Simulation summary

Q: What does PET-OMat-S (machine-learned potential) give for AuNi3 (R-3m)?
A: The G_Hill is 59.07 GPa, the Young's modulus (Voigt–Reuss–Hill average) is 159.7 GPa, the c11 is 278.7 GPa, the c12 is 157.9 GPa, the c13 is 116.4 GPa and the c33 is 276.3 GPa.

Q: What does PBEsol give for W₂Mn₃Si (P6₃/mmc, No. 194) (AFM, alternating (0001) planes)?
A: The D(E) averaged from about 0.4 eV below to about 0.4 eV above E_F is 1.125 states/eV per atom, the maximum spin magnetic moment on a single atom is 1.239 Bohr magnetons and the energy relative to the FM-initialized state is 5.45 meV per Mn atom.

Task: estimate the PBE result for hexagonal-diamond germanium.
Answer: average volume per atom 23.9 A^3/atom
As measured, Ge (Fd-3m) has a volume of 22.63 Å³/atom (298 K, diffraction).

Task: estimate the SevenNet-0 (machine-learned potential) result for TaGeSi (I4mm, No. 107).
Answer: formation energy per atom -0.21 eV/atom

Task: estimate the LDA result for a 2D form of IrO₂ (iridium(IV) oxide).
Answer: electron work function 6.56 eV

Task: estimate the PBE result for Sr₂ZrTiO₆ (Pmm2, No. 25) (remark: doubtful).
Answer: m_h* (harmonic average over directions) 1.463 mₑ

Q: What does LDA give for KBiZr₂O₆ (Pmm2, No. 25)?
A: The calculated electronic band gap is 3.06 eV.

Task: estimate the PET-OMAD-S (machine-learned potential) result for ordered Hf₀.₈Zr₀.₂C (R-3m, No. 166).
Answer: average volume per atom 12.3 A^3/atom

Task: estimate the LDA result for ordered Si₁.₅Ge₀.₅C (P3m1, No. 156).
Answer: average volume per atom 12.6 A^3/atom

Task: estimate the PBEsol result for CoNi3 (I4/mmm) (+2% uniaxial strain along [001]).
Answer: mean transverse normal strain -0.677 %

Task: estimate the MACE-MPA-0 (machine-learned potential) result for Ti₃Co₃Ge₂Si (P-6, No. 174).
Answer: average volume per atom 13.5 A^3/atom

Task: estimate the PET-OMat-S (machine-learned potential) result for ZrNbZn₂ (Amm2, No. 38).
Answer: average volume per atom 17.7 A^3/atom

Task: estimate the PBE result for beta-NaFeO2-type zinc germanium dinitride.
Answer: average volume per atom 11.8 A^3/atom
When ZnGeN2 (Pna21) is measured, the volume is 11.40 Å³/atom (diffraction).

Q: What does LDA give for Ta₂NbC₃ (C2/m, No. 12)?
A: The calculated electronic band gap is 0.00 eV.

Task: estimate the rigid-ion Morse (force field) result for BaSr₂Zn₃O₆ (C2, No. 5).
Answer: bulk elastic modulus 79 GPa

Task: estimate the LDA result for KSnI₃ (potassium tin triiodide) (Pm-3m, No. 221) (in the KGeI₃ lattice).
Answer: calculated electronic band gap 0.00 eV